formula  space group  case  method  remark  result  measured
ordered Sb$_{2}$Se$_{0.75}$S$_{2.25}$  Pm  -  LDA  -  electron band mass 0.39 mₑ  -
dhcp Co (0001) surface  P6$_{3}$/mmc  6.1 Å slab  PBE  -  surface energy 2.16 J m-2  Co (Fm-3m): mean surface energy = 1.95 J/m² (solid-vapour, near melting point)
CrV$_{4}$Ta  F-43m  -  TPSS  -  density of states within about 0.4 eV of the Fermi energy 0.726 states/eV per atom  -
ordered Ta$_{0.5}$Nb$_{0.5}$C (11-20) surface  R-3m  7.9 Å slab  PBEsol  -  density of states within about 0.2 eV of the Fermi energy 0.490 states/eV per atom  -
ZrSiO$_{4}$  Pmc2$_{1}$  -  rigid-ion Morse (force field)  -  V/N 17.5 Å^3/atom  ZrSiO4 (I41/amd): volume = 10.95 Å³/atom (diffraction)
SrC$_{2}$-II  C2/c  neutral Sr self-interstitial (Sr$_{\mathrm{i}}$), 24-atom supercell, Sr-rich conditions  r2SCAN  -  defect formation energy 3.24 eV  -
cubic InAs (110) surface  F-43m  10.9 Å slab  r2SCAN  -  theoretical energy band gap 0.86 eV  bulk InAs (zincblende, F-43m): band gap = 0.35 eV (298 K, direct)
fluorite-type ZrH$_{2}$  -  -  PBE  -  lattice parameter along the a axis 4.801 Å; ρ 5.597 g/cm³; average nearest-neighbor distance ⟨d$_{NN}$⟩ 2.079 Å; avg. distance from H to its 4 NNs 2.079 Å  ZrH2 (I4/mmm): density = 5.6 g/cm³ (298 K)
CdBiS2Cl  Pnma  -  LDA  -  V/N 22.8 Å^3/atom  volume = 23.76 Å³/atom (293 K, diffraction)
Ag (0001) surface  R-3m  21.0 Å slab  PBEsol  -  workfunction 4.56 eV  Ag (Fm-3m): work function = 4.6 eV (approximate)
B1 CsCl (110) surface  -  12.2 Å slab  PBEsol  -  CBM depth below vacuum 1.25 eV  -
SnGe2Se3  Cm  (010) surface, 8.0 Å film  PBEsol  -  surface energy 0.28 J m-2  -
δ′-NbN  -  neutral N vacancy defect (Vac$_{\mathrm{N}}$), 36-atom supercell, Nb-rich conditions  SevenNet-0 (machine-learned potential)  -  defect formation energy -0.49 eV  -
Ga$_{4}$Tl$_{3}$RbSe$_{4}$Te$_{4}$  C222  -  PBEsol  -  enthalpy of formation -0.51 eV per atom  -
wurtzite ZnSe (11-20) surface  P6$_{3}$mc  8.1 Å slab  r2SCAN  -  average nearest-neighbor distance ⟨d$_{NN}$⟩ 2.394 Å; distance between the top and bottom atomic planes of the slab 6.310 Å; min. internuclear distance 2.370 Å  -
α-Ta$_{2}$C (10-10) surface  P-3m1  8.1 Å slab  PBEsol  -  density of states within about 0.2 eV of the Fermi energy 0.829 states/eV per atom  -
SnSi$_{6}$C$_{7}$  R3m  -  PBEsol  -  enthalpy of formation -0.04 eV per atom  -
AgHF$_{2}$ (10-10) surface  R-3m  8.9 Å slab  PBE  -  CBM depth below vacuum 5.41 eV  -
CdSiN2  R3m  -  PBEsol  -  V/N 12.1 Å^3/atom  -
TaTiSi$_{2}$ (11-20) surface  R-3m  5.4 Å slab  rev-vdW-DF2  -  density of states within about 0.2 eV of the Fermi energy 0.958 states/eV per atom  -
NbWS$_{3}$Te  P3m1  As at the S position (As$_{\mathrm{S}}$) (site 3 of 3), 8.33% As doping  PBE+D3(BJ)  -  lattice parameter along the a axis 3.294 Å; c-axis length 12.45 Å; mean distance between the dopant and its 3 nearest neighbours 2.563 Å; ΔV/V (per-atom volumes) 1.626 %  -
SnGe$_{2}$SeTe$_{2}$ (010) surface  Cm  4.2 Å slab  PW91  -  ionization energy 4.65 eV  -
Pd2Ni3  C2/m  (100) surface, 7.4 Å film  PBE  -  workfunction 4.88 eV  -
KNaTe  Pnma  (001) surface, 9.4 Å film  PBEsol  -  ionization energy 3.51 eV  -
C15 Al$_{2}$Ca  -  Zr at the Ca position (Zr$_{\mathrm{Ca}}$), 25% Zr doping  r2SCAN  -  density of states within about 0.4 eV of the Fermi energy 0.420 states/eV per atom  -
Fe (110) surface  Fm-3m  8.4 Å slab  revPBE  doubtful  density of states within about 0.2 eV of the Fermi energy 1.953 states/eV per atom  -
FeB-type TiSi  Pnma  -  r2SCAN  doubtful: it includes the strain energy of another functional's geometry  enthalpy of formation -0.80 eV per atom  formation enthalpy = -39.2 kcal/mol (298 K)
tetragonal TiSrO$_{3}$  -  neutral O vacancy defect (Vac$_{\mathrm{O}}$) (6-fold site), supercell size: 40 atoms  PBEsol  -  mean radial shift ⟨Δr⟩ of the defect's first neighbours (negative if inward) 0.142 Å; maximum change in position of a host atom 0.170 Å  -
TiAs (11-20) surface  P6$_{3}$/mmc  5.5 Å slab  PW91  -  workfunction 4.21 eV  -
Cu2FeGeS4  I-42m  -  LDA  not the ground state  density of states within about 0.4 eV of the Fermi energy 0.395 states/eV per atom; spin polarization near the Fermi level -54.43 %; largest atomic spin magnetic moment 2.982 Bohr magnetons  ordered moment = 3.5 μB (for Fe, 4.2 K, powder neutron diffraction)
Sn$_{2}$Ir  Fm-3m  Pt at the Ir position (Pt$_{\mathrm{Ir}}$), 25% Pt doping  revPBE  doubtful  density of states within about 0.4 eV of the Fermi energy 0.336 states/eV per atom  -
ordered Hf$_{0.5}$Zr$_{0.5}$O$_{2}$  -  thin film exposing the (001) face, approximately 8 Å in thickness, {101}-oriented with respect to the parent tetragonal axes  RPBE  -  ionization energy 6.08 eV  -